DFT results

Be2FeAl3O8 (space group P21/m) by r2SCAN+U -> B0 228 GPa
CsTi6W6N15 (space group P-31m) by DFT (r2SCAN) -> B0 135 GPa
Mn3Rh4PdAgIn3 (space group P4/nmm) by DFT (r2SCAN) -> B0 141 GPa
La4SnO4Cl2 (space group I4/mmm) by r2SCAN+rVV10 -> B0 69 GPa
Cu3P (space group P63/mmc) by r2SCAN+rVV10 -> B0 155 GPa
CsLuHf2O6 (space group R-3) by DFT (r2SCAN) -> B0 55 GPa
Zr2Re3Os (space group R-3) by DFT (r2SCAN) -> B0 269 GPa
BaLa2GeSe2 (space group P-3m1) by r2SCAN+rVV10 -> B0 55 GPa
Mg2Pt3O8 (space group R-3m) by DFT (r2SCAN) -> B0 145 GPa
CO2 (space group R-3c) by r2SCAN+rVV10 -> B0 11 GPa [measured: CO2 (Pa-3): bulk modulus 8 GPa (from measured speeds of sound)]
Mg12Zn3MoTe16 (space group I-42m) by r2SCAN+rVV10 -> B0 40 GPa
Ti2OsO6 (space group Pmma) by DFT (r2SCAN) -> B0 239 GPa
Ba6CaNi2W3O18 (space group P-3m1) by DFT (r2SCAN) -> B0 135 GPa
MgBe3Te4 (space group Pmn21) by DFT (r2SCAN) -> B0 52 GPa
ScAlO3 (space group R-3) by DFT (LDA) -> B0 223 GPa [measured: ScAlO3 (orthorhombic perovskite, Pnma): bulk modulus 232 GPa (298 K)]
MnTiO4 (space group P4/m) by r2SCAN+U -> B0 129 GPa